DFT results

DFT (r2SCAN) run on rhombohedral SrBaSbCl (No. 160) finished: elastic constant C13 = 16.25 GPa, elastic constant C33 = 24.53 GPa, elastic constant C44 = 13.27 GPa, ν_H = 0.300, polycrystalline longitudinal elastic wave velocity v_l = 2.976 km/s, v_t (polycrystal) = 1.592 km/s
DFT (LDA) run on trigonal Na3ClBr2 (No. 164) finished: elastic constant C13 = 20.79 GPa, elastic constant C33 = 42.27 GPa, elastic constant C44 = 20.44 GPa, ν_H = 0.269, polycrystalline longitudinal elastic wave velocity v_l = 3.916 km/s, v_t (polycrystal) = 2.203 km/s
DFT-PBEsol run on hexagonal NiRuCo4 (No. 187) finished: elastic constant C13 = 143.9 GPa, elastic constant C33 = 450.3 GPa, elastic constant C44 = 110.2 GPa, maximum atom-resolved spin moment = 1.712 μB, ν_H = 0.291, polycrystalline longitudinal elastic wave velocity v_l = 6.443 km/s
DFT-PBEsol run on tetragonal Rb2SCl4Br2 (No. 139) finished: elastic constant C13 = 10.50 GPa, elastic constant C33 = 20.29 GPa, elastic constant C44 = 9.79 GPa, ν_H = 0.263, polycrystalline longitudinal elastic wave velocity v_l = 2.711 km/s, v_t (polycrystal) = 1.537 km/s
r²SCAN+D3(BJ) run on trigonal NiS2 (No. 164) finished: elastic constant C13 = 32.17 GPa, elastic constant C33 = 38.53 GPa, elastic constant C44 = 18.12 GPa, ν_H = 0.265
LDA+SOC run on tetragonal Ca2KCsP2 (No. 99) finished: elastic constant C13 = 19.74 GPa, elastic constant C33 = 45.67 GPa, elastic constant C44 = 2.79 GPa, ν_H = 0.352
DFT (r2SCAN) run on trigonal PbGeTeO6 (No. 149) finished: elastic constant C13 = 65.34 GPa, elastic constant C33 = 129.4 GPa, elastic constant C44 = 43.84 GPa, ν_H = 0.302, polycrystalline longitudinal elastic wave velocity v_l = 5.279 km/s, v_t (polycrystal) = 2.814 km/s
DFT (r2SCAN) run on MgNiGa (I4mm) finished: elastic constant C13 = 65.27 GPa, elastic constant C33 = 108.3 GPa, elastic constant C44 = 79.69 GPa, ν_H = 0.270, polycrystalline longitudinal elastic wave velocity v_l = 5.125 km/s, v_t (polycrystal) = 2.875 km/s
DFT-PBEsol run on tetragonal PbMnSr (No. 129) (remark: not the ground state) finished: elastic constant C13 = 27.19 GPa, elastic constant C33 = 48.96 GPa, elastic constant C44 = 20.00 GPa, maximum atom-resolved spin moment = 3.769 μB, element-resolved orbital moment for the most magnetic element = 0.062 μB, ν_H = 0.258
DFT-PBEsol run on rhombohedral InSc2Te (No. 166) finished: elastic constant C13 = 58.91 GPa, elastic constant C33 = 95.57 GPa, elastic constant C44 = 56.15 GPa, ν_H = 0.306, polycrystalline longitudinal elastic wave velocity v_l = 4.309 km/s, v_t (polycrystal) = 2.279 km/s
DFT (r2SCAN) run on tetragonal InNb2 (No. 139) finished: elastic constant C13 = 95.26 GPa, elastic constant C33 = 197.0 GPa, elastic constant C44 = 91.46 GPa, ν_H = 0.281, polycrystalline longitudinal elastic wave velocity v_l = 5.260 km/s, v_t (polycrystal) = 2.902 km/s
DFT-PBEsol run on hexagonal AlPt (No. 194) finished: elastic constant C13 = 108.7 GPa, elastic constant C33 = 386.1 GPa, elastic constant C44 = 85.59 GPa, ν_H = 0.394
DFT-PBEsol run on Ac2HfN2Te2 (I4/mmm) finished: elastic constant C13 = 34.11 GPa, elastic constant C33 = 78.18 GPa, elastic constant C44 = 39.33 GPa, median optical transition energy = 4.029 eV, ν_H = 0.221, polycrystalline longitudinal elastic wave velocity v_l = 3.988 km/s
DFT (r2SCAN) run on trigonal Ca3SeTe2 (No. 164), same cell size and shape as Ca3STe2 finished: elastic constant C13 = 34.97 GPa, elastic constant C33 = 82.48 GPa, elastic constant C44 = 40.43 GPa, ν_H = 0.241, polycrystalline longitudinal elastic wave velocity v_l = 4.639 km/s, v_t (polycrystal) = 2.708 km/s
DFT-PBEsol run on tetragonal Pt9MnTa2 (No. 123), same cell size and shape as Zr2MnPt9 finished: elastic constant C13 = 180.9 GPa, elastic constant C33 = 343.4 GPa, elastic constant C44 = 128.4 GPa, maximum atom-resolved spin moment = 4.175 μB, ν_H = 0.300, polycrystalline longitudinal elastic wave velocity v_l = 4.468 km/s
DFT (r2SCAN) run on GaN (P42/mnm) finished: elastic constant C13 = 121.5 GPa, elastic constant C33 = 393.4 GPa, elastic constant C44 = 90.77 GPa, ν_H = 0.293, Vickers hardness predicted by an empirical model = 13.41 GPa, polycrystalline longitudinal elastic wave velocity v_l = 7.223 km/s [observed: GaN (P63mc): Poisson's ratio = 0.18 (single crystal, 298 K), longitudinal speed of sound = 7.799 km/s (single crystal, average of measured single-crystal elastic constants); GaN (wurtzite, P63mc): microindentation hardness = 10.2 GPa]
DFT (r2SCAN) run on Fe7Ni (I4/mmm) finished: elastic constant C13 = 149.4 GPa, elastic constant C33 = 259.2 GPa, elastic constant C44 = 116.0 GPa, maximum atom-resolved spin moment = 2.902 μB, element-resolved orbital moment for the most magnetic element = 0.041 μB, ν_H = 0.302
DFT-PBEsol run on Cr2AlC (R3m) finished: elastic constant C13 = 116.0 GPa, elastic constant C33 = 382.4 GPa, elastic constant C44 = 140.9 GPa, ν_H = 0.213, polycrystalline longitudinal elastic wave velocity v_l = 8.446 km/s, v_t (polycrystal) = 5.100 km/s [observed: Cr2AlC (211 MAX phase, P63/mmc): longitudinal speed of sound = 7550 m/s, transverse speed of sound = 4770 m/s; Cr2AlC (P63/mmc): Poisson's ratio = 0.2]
vdW-DF-cx run on WC-type MoC finished: elastic constant C13 = 174.8 GPa, elastic constant C33 = 876.3 GPa, elastic constant C44 = 270.7 GPa, ν_H = 0.221, polycrystalline longitudinal elastic wave velocity v_l = 8.949 km/s, v_t (polycrystal) = 5.355 km/s [observed: MoC (hexagonal): Poisson's ratio = 0.204]
DFT (r2SCAN) run on tetragonal AlRhRu2 (No. 123) finished: elastic constant C13 = 203.4 GPa, elastic constant C33 = 376.4 GPa, elastic constant C44 = 142.0 GPa, ν_H = 0.333, polycrystalline longitudinal elastic wave velocity v_l = 6.186 km/s, v_t (polycrystal) = 3.093 km/s
DFT-PBEsol run on MgCdZn4Se6 (P3m1) finished: elastic constant C13 = 37.64 GPa, elastic constant C33 = 109.8 GPa, elastic constant C44 = 17.39 GPa, ν_H = 0.335, polycrystalline longitudinal elastic wave velocity v_l = 4.166 km/s, v_t (polycrystal) = 2.074 km/s
DFT (r2SCAN) run on tetragonal Al4GaP5 (No. 119) finished: elastic constant C13 = 66.27 GPa, elastic constant C33 = 138.0 GPa, elastic constant C44 = 68.33 GPa, ν_H = 0.254, Vickers hardness predicted by an empirical model = 8.023 GPa, polycrystalline longitudinal elastic wave velocity v_l = 7.726 km/s
hybrid DFT (HSE06) run on tetragonal FeIrScB2 (No. 119) finished: elastic constant C13 = 112.3 GPa, elastic constant C33 = 421.7 GPa, elastic constant C44 = 129.6 GPa, maximum atom-resolved spin moment = 2.773 μB, ν_H = 0.250, polycrystalline longitudinal elastic wave velocity v_l = 6.645 km/s
DFT-PBEsol run on tetragonal La2SrSe2F4 (No. 139) finished: elastic constant C13 = 61.75 GPa, elastic constant C33 = 124.9 GPa, elastic constant C44 = 44.47 GPa, ν_H = 0.282, polycrystalline longitudinal elastic wave velocity v_l = 4.929 km/s, v_t (polycrystal) = 2.715 km/s
rev-vdW-DF2 run on hexagonal Ga2TeSe (No. 186) finished: elastic constant C13 = 10.17 GPa, elastic constant C33 = 33.49 GPa, elastic constant C44 = 8.35 GPa, ν_H = 0.250
r²SCAN+rVV10 run on trigonal Al4NiCo3 (No. 156) finished: elastic constant C13 = 83.19 GPa, elastic constant C33 = 195.1 GPa, elastic constant C44 = 50.57 GPa, maximum atom-resolved spin moment = 1.823 μB, ν_H = 0.307, polycrystalline longitudinal elastic wave velocity v_l = 6.143 km/s
DFT-PBEsol run on hexagonal Al3CoHf2 (No. 194) finished: elastic constant C13 = 80.24 GPa, elastic constant C33 = 259.6 GPa, elastic constant C44 = 103.2 GPa, maximum atom-resolved spin moment = 0.530 μB, ν_H = 0.224, polycrystalline longitudinal elastic wave velocity v_l = 5.520 km/s
DFT-PBEsol run on tetragonal AlAuS2 (No. 84) (remark: doubtful: it relaxed to a cell whose proportions differ from the given one's by over 8%) finished: elastic constant C13 = 8.66 GPa, elastic constant C33 = 72.94 GPa, elastic constant C44 = 6.30 GPa, ν_H = 0.248, polycrystalline longitudinal elastic wave velocity v_l = 2.221 km/s, v_t (polycrystal) = 1.286 km/s
DFT-PBEsol run on tetragonal GaIr2Fe4Ge (No. 115) finished: elastic constant C13 = 206.4 GPa, elastic constant C33 = 268.8 GPa, elastic constant C44 = 115.6 GPa, maximum atom-resolved spin moment = 2.805 μB, ν_H = 0.363, polycrystalline longitudinal elastic wave velocity v_l = 5.056 km/s
DFT (r2SCAN) run on Cs2MgGeS4 (I-42m) finished: elastic constant C13 = 6.86 GPa, elastic constant C33 = 106.8 GPa, elastic constant C44 = 8.39 GPa, ν_H = 0.286, polycrystalline longitudinal elastic wave velocity v_l = 3.486 km/s, v_t (polycrystal) = 1.907 km/s
DFT-PBEsol run on CrFeB4 (P6/mmm) finished: elastic constant C13 = 165.0 GPa, elastic constant C33 = 362.0 GPa, elastic constant C44 = 137.3 GPa, maximum atom-resolved spin moment = 1.252 μB, ν_H = 0.266, polycrystalline longitudinal elastic wave velocity v_l = 9.110 km/s
hybrid DFT (HSE06) run on AuScO2 (R-3m) finished: elastic constant C13 = 107.9 GPa, elastic constant C33 = 383.1 GPa, elastic constant C44 = 21.53 GPa, ν_H = 0.353, polycrystalline longitudinal elastic wave velocity v_l = 5.080 km/s, v_t (polycrystal) = 2.422 km/s